rocksalt titanium nitride was studied in GGA-PBEsol, where its V/N equals 9.3 Å³/atom. In experiments on it, the volume is 9.51 Å³/atom (diffraction).

monoclinic ZrVC₂ [C2/m] (uniaxial strain ε = +0.8% along [100]) was studied in r²SCAN, where its V/N equals 11.0 Å³/atom.

orthorhombic K₄BiPO₅ [Amm2] was studied in rev-vdW-DF2, where its V/N equals 21.4 Å³/atom.

Within r²SCAN, CdSb-type zinc monoantimonide (uniaxial strain ε = -1% along [100]) is found to have a V/N of 24.3 Å³/atom. Experiment gives unstrained ZnSb (Pbca) a volume of 24.41 Å³/atom (diffraction).

Within GGA-PBE, tetragonal Co₃Fe₂Ni₅ [P4/mmm] is found to have a V/N of 11.3 Å³/atom.

InAlAsBi [Pmm2] was studied in RPBE, where its V/N equals 32.0 Å³/atom.

Within PET-OMat-S (machine-learned potential), SrCaFeTaO6 [F-43m] is found to have a V/N of 12.3 Å³/atom.

Within GGA-PBEsol, cubic perovskite rubidium calcium bromide is found to have a V/N of 35.6 Å³/atom.